DFT results

DFT-PBEsol run on LiCu2Zn [Fm-3m, No. 225] finished: single-crystal elastic constant C44 = 76.67 GPa, Poisson's ratio νH in the Hill approximation = 0.366
DFT-PBEsol run on layered lithium cobalt oxide [R-3m, No. 166], at 10 GPa finished: mean atomic volume = 7 A^3/atom [experiment: LiCoO2 (R-3m) at ambient pressure: volume = 8.04 Å³/atom (298 K, diffraction)]